Simulation summary

compound & space group & system & theory & average volume per atom [Å³/atom] & experiment \\
\hline
trigonal ordered GaP₀.₅As₀.₅ & P3m1, no. 156 & +0.8% uniaxial strain along [0001] & DFT (LDA) & 21 & - \\
GaVC2 & R3m & - & PET-MAD-S 1.6 (machine-learned potential) & 12 & - \\
alpha-gallium sesquioxide & R3̄c, no. 167 & at 2 GPa & DFT-PBEsol & 10 & Ga2O3 (C2/m) at ambient pressure: volume 10.44 Å³/atom (273 K, diffraction) \\
InGa2As3 & P3m1 & +1.6% biaxial strain in the (10-10) plane & DFT-r2SCAN & 25 & - \\
monoclinic ordered Zr₀.₅Ti₀.₅O₂ & P2₁, no. 4 & - & DFT (LDA) & 10 & - \\
Ba2Zr6BCl17 & I4/m & - & DFT-PBEsol & 25 & volume 25.01 Å³/atom (diffraction) \\
monoclinic BInN₂ & C2/m, no. 12 & - & rev-vdW-DF2 & 11 & - \\
ZrSi2O6 & C222 & - & DFT-PBE & 17 & - \\
delafossite silver indium oxide & R3̄m, no. 166 & - & DFT-PBE & 15 & volume 14.63 Å³/atom (diffraction) \\
monoclinic GeO₆SiSn & P2, no. 3 & - & DFT (LDA) & 17 & - \\
tetragonal Co₂FeMn & P4mm, no. 99 & +0.5% uniaxial strain along [100] & MEAM (force field) & 12 & - \\
hexagonal CuLiS & P6₃/mmc, no. 194 & +3% biaxial strain in the (0001) plane & DFT-r2SCAN & 15 & - \\
rhombohedral CdS₂Se₂Zn₃ & R3m, no. 160 & - & MACE-MPA-0 (machine-learned potential) & 23 & - \\
trigonal ordered Ge₁.₅Si₁.₅N₄ & P31c, no. 159 & - & DFT-PBEsol & 11 & - \\
monoclinic Al₃GaN₆Sc₂ & Cm, no. 8 & +1% biaxial strain in the (100) plane & PET-OMAD-S+D3(BJ) (machine-learned potential) & 9 & - \\
triclinic GeHfO₈SiW & P1̄, no. 2 & - & DFT-r2SCAN & 10 & - \\